| Crystal | Space group | System | lab value | Method | Computed band gap [eV] |
|---|---|---|---|---|---|
| CuRbS3Zr | Cmcm, orthorhombic | with r2SCAN cell and atomic positions | band gap 1.44 eV (diffuse reflectance) | DD-r2SCANH with spin-orbit coupling | 1.71 |
| Li3N | P6/mmm, hexagonal | with r2SCAN cell and atomic positions | band gap 2.18 eV (hexagonal alpha-Li3N, single crystal, optical measurement) | PBEsol with ACBN0's U's | 2.90 |
| LiBO2 | P21/c | - | optical gap 7.56 eV (vacuum-UV transmission cutoff) | B3LYP | 7.33 |
| wurtzite CuH | - | - | - | r2SCAN0 | 2.38 |